UO2Br2·3H2O (P21/c): theory against experiment

### Volume
| source | value | notes |
|---|---|---|
| r²SCAN+rVV10 | 13.9 Å³/atom | calculated |
| expt. | 14.55 Å³/atom | 193 K, diffraction |